Simulation summary

Crystal & Space group & Case & Theory & Calculated smallest direct gap [eV] & experimental value \\
\hline
AgY₂KO₄ & C2/m & - & PBEsol & 2.477 & - \\
3C-SiC & F-43m & -1.5% uniaxial strain along [110] & LDA & 4.351 & unstrained SiC (cubic, F-43m): smallest direct gap 6.0 eV (300 K) \\
rock-salt CaS & Fm-3m & - & GW (G0W0@PBE) & 5.061 & smallest direct gap 5.34 eV (NaCl type, single crystal, 2 K, direct gap at X point) \\
ordered GaAs₀.₈₇₅P₀.₁₂₅ & P3m1 & (0001) plane strained biaxially by -0.8% & PBE+D3 & 0.607 & - \\
MgZnO2 & Cm & - & LDA & 1.816 & MgZnO2 (alloy, P63mc): band gap 4.5 eV (film) \\
Ta₂O₅ & Pmmn & +1.5% [010] uniaxial strain, lateral dimensions fixed & HSE06@PBE & 4.642 & unstrained Ta2O5 (Amm2): band gap 4.0 eV (powder, diffuse reflectance) \\
ordered W₀.₂₅Mo₀.₇₅S₂ & P-6m2 & (0001) plane strained biaxially by -2.4% & LDA & 1.692 & - \\
SnGeSSe & P2₁/m & - & optB88-vdW & 0.996 & - \\